Q: What does MACE-MPA-0 (machine-learned potential) give for trigonal BaGeO6Os in P-31m, #162?
A: The volume is 15.4 Å³/atom.

Task: estimate the PET-OMat-S (machine-learned potential) result for orthorhombic CGdGeRu2 in Cmcm, #63.
Answer: volume 16.0 Å³/atom

Task: estimate the MACE-MPA-0 (machine-learned potential) result for hexagonal Mg7Pb in P-6m2, #187.
Answer: volume 23.6 Å³/atom

Task: estimate the HISS result for tetragonal Ag4CoNi2Pt in I4mm, #107 (remark: doubtful).
Answer: volume 15.5 Å³/atom

Q: What does PBEsol give for WNb2Ge2Si4 in C2/m?
A: The volume is 14.6 Å³/atom.

Q: What does PBEsol give for trigonal Ag2LiSb2Yb in P-3m1, #164 (-3% equibiaxial strain in (0001))?
A: The volume is 20.7 Å³/atom.

Q: What does SevenNet-l3i5 (machine-learned potential) give for orthorhombic ordered Ba0.5Ca0.5ZrO3 in Amm2, #38?
A: The volume is 15.1 Å³/atom.

Task: estimate the PBEsol result for NbMoAgAl5 in Pmm2.
Answer: volume 15.5 Å³/atom

Q: What does r²SCAN+SOC give for orthorhombic Mo3N8Ta5 in Amm2, #38?
A: The volume is 10.4 Å³/atom.

Q: What does PET-MAD-S 1.6 (machine-learned potential) give for orthorhombic AuZn5 in Cmmm, #65?
A: The volume is 14.7 Å³/atom.

Task: estimate the r2SCAN result for Mg2HfZrIr2Ga2 in P-4m2.
Answer: volume 17.0 Å³/atom

Task: estimate the PBEsol result for tetragonal AsBIn2P2 in I-4m2, #119.
Answer: volume 20.8 Å³/atom

Task: estimate the vdW-DF3-opt2 result for monoclinic C6H8P2O4 in P21/c, #14.
Answer: volume 11.4 Å³/atom

Q: What does PBEsol give for tetragonal Al2CoCuIr2Ti2 in P-4m2, #115 (parallel spin configuration)?
A: The volume is 13.5 Å³/atom.

Q: What does HSE06 give for monoclinic Ca2O6Sc3 in C2/m, #12?
A: The volume is 12.8 Å³/atom.

Task: estimate the r2SCAN result for cubic Ge2O6PbSr in Fm-3m, #225.
Answer: volume 11.2 Å³/atom

Q: What does PBEsol give for tetragonal ScSeY in P4/nmm, #129 (-1.6% equibiaxial strain in (001))?
A: The volume is 20.6 Å³/atom.

Task: estimate the PBEsol result for Nb5Ru in P4/mmm (+1% biaxial strain in the (001) plane).
Answer: volume 16.9 Å³/atom

Task: estimate the PET-OMat-S (machine-learned potential) result for orthorhombic GePu in Pnma, #62 (+1% equibiaxial strain in (100)) (remark: doubtful: it relaxed to a cell whose proportions differ from the given one's by over 8%).
Answer: volume 23.5 Å³/atom

Q: What does LDA give for tetragonal ordered Cs0.5Rb0.5CuF3 in I422, #97 (pressurized to 4 GPa) (remark: doubtful)?
A: The volume is 12.7 Å³/atom.

Q: What does PET-OMAD-S (machine-learned potential) give for Rh3Pb2S2 in R-3m (+1.6% biaxial strain in the (0001) plane)?
A: The volume is 18.8 Å³/atom.

Task: estimate the GFN1-xTB (tight binding) result for trigonal B5GaP6 in P3m1, #156 (-1.5% equibiaxial strain in (10-10)).
Answer: volume 13.3 Å³/atom

Task: estimate the GFN1-xTB (tight binding) result for orthorhombic ordered In0.25Al0.75P0.25As0.75 in Pmm2, #25 (-2.4% [001] uniaxial strain).
Answer: volume 22.7 Å³/atom

Task: estimate the PET-OMat-S (machine-learned potential) result for V4CrNi3 in P4/mmm.
Answer: volume 12.2 Å³/atom

Q: What does HSE06 give for orthorhombic ordered Mg0.25Cd0.75O in Cmmm, #65 (Immm-ordered)?
A: The volume is 12.2 Å³/atom.

Q: What does SCAN give for orthorhombic Ge2Ta in Pnma, #62?
A: The volume is 16.6 Å³/atom.
In the lab, Ge2Ta (P6222) shows a volume of 15.79 Å³/atom (diffraction).

Task: estimate the r2SCAN result for monoclinic Cu3Ir in C2/m, #12 (+1% equibiaxial strain in (001)).
Answer: volume 12.4 Å³/atom

Task: estimate the WC result for monoclinic C3La2W2 in C2/m, #12.
Answer: volume 17.1 Å³/atom

Task: estimate the PBEsol result for monoclinic Co6FeMn5 in C2/m, #12 (remark: doubtful).
Answer: volume 10.1 Å³/atom

Q: What does r²SCAN+SOC give for tetragonal InPd6Te in P4/mmm, #123 (+2% [110] uniaxial strain)?
A: The volume is 16.4 Å³/atom.

Q: What does r2SCAN give for tetragonal Al3Mo2 in I4/mmm, #139?
A: The volume is 15.3 Å³/atom.

Task: estimate the rVV10 result for monoclinic C2H9N4O4As in Cc, #9.
Answer: volume 9.3 Å³/atom